Calculated properties

formula & space group & case & method & result & experimental value \\
\hline
W2CoIr4Ga & P4/mmm, tetragonal & - & r²SCAN & shear modulus 149 GPa; Young's modulus 382 GPa & - \\
URhPtGaSi & P4/nmm, tetragonal & - & r²SCAN & formation energy -0.83 eV per atom & - \\
Sr2La2CoFeO8 & Pm, monoclinic & - & r2SCAN+U & volume 13.4 Å³ per atom & - \\
Na7Co2O8 & Pm, monoclinic & - & r²SCAN & volume 13.4 Å³ per atom & - \\
Pb5V3O12Cl & P63/m, hexagonal & - & r2SCAN+rVV10 & density 7.04 g/cm³; energy above competing phases -22 meV/atom; cohesive energy 5.23 eV/atom & density = 6.88 g/cm³ (vanadinite, specific gravity) \\
CuTaO3 & C2/m & - & PET-MAD corrected by r2SCAN & mean linear thermal expansion from 300 K to 1200 K in dynamics under a potential corrected by DFT 6.1 10⁻⁶/K; size of the mean linear thermal expansion from 300 to 1200 K 6.1 10⁻⁶/K; largest less least expansion among the cell's axes, from 300 K to 1200 K, in dynamics under a potential corrected by DFT 15.9 10⁻⁶/K & - \\
BSe (boron monoselenide) & R-3m, rhombohedral & - & r2SCAN+rVV10 & density 4.59 g/cm³; energy above competing phases 12 meV/atom; cohesive energy 4.73 eV/atom & - \\
IrPdPt7Pb & I4/mmm, tetragonal & - & r²SCAN & bulk modulus 228 GPa & - \\
RbCuVS4 & I-4, tetragonal & - & r²SCAN & formation energy -0.91 eV per atom & - \\
Ba2Sn & Pnma, orthorhombic & - & r2SCAN+rVV10 & bulk modulus 22 GPa & - \\
LuNiP & Pnma & - & GGA-PBE & calculated band gap 0.00 eV & - \\
SiH3F3·H2O & P21, monoclinic & - & r2SCAN+D4 & calculated band gap 7.43 eV & - \\
Na2Co3Al2O8F & P3m1 & no spin & r2SCAN+U & formation energy -2.06 eV per atom & - \\
LuTaO4 & P21/m & - & r2SCANh & volume 9.9 Å³ per atom & LuTaO4 (P2/c): volume = 11.92 Å³/atom (diffraction) \\
Sr2InTaO6 & I4/m, tetragonal & - & HSE & calculated least direct gap 5.92 eV & Sr2InTaO6 (P21/c): band gap = 3.84 eV (powder, diffuse reflectance) \\
Li2LaAg2 & I4/mmm, tetragonal & - & r²SCAN & density 5.66 g/cm³; energy above competing phases 60 meV/atom; states at Fermi level 0.66 per eV per atom & - \\
SrBeNCl & Cmce, orthorhombic & - & HSE & calculated least direct gap 3.06 eV & - \\
CdAlBiTe & R3m, rhombohedral & - & r²SCAN & volume 33.6 Å³ per atom & - \\
Ti2Mn4Pd3 & P4/nmm, tetragonal & - & r²SCAN & calculated band gap 0.00 eV & - \\
Na4FeO5 & P-1 & - & r2SCAN+U & formation energy -1.44 eV per atom & - \\
CrF3 (chromium(III) fluoride) & P63/mmc, hexagonal & - & GGA-PBE & density 2.88 g/cm³; energy above competing phases 72 meV/atom; cohesive energy 4.47 eV/atom & CrF3 (R-3c): density = 3.8 g/cm³ (288 to 298 K), cohesive energy = 4.35 eV per atom (heats of formation) \\
Ta7Os2Sn & R-3m, rhombohedral & - & r²SCAN & volume 17.2 Å³ per atom & - \\
tetragonal strontium zirconate & - & - & r²SCAN & density 5.41 g/cm³; energy above competing phases 10 meV/atom; cohesive energy 6.78 eV/atom & density = 5.3 g/cm³ (tetragonal perovskite, 1173 K, theoretical density) \\
RuIrO4 & Cmmm, orthorhombic & - & r²SCAN & volume 10.5 Å³ per atom & - \\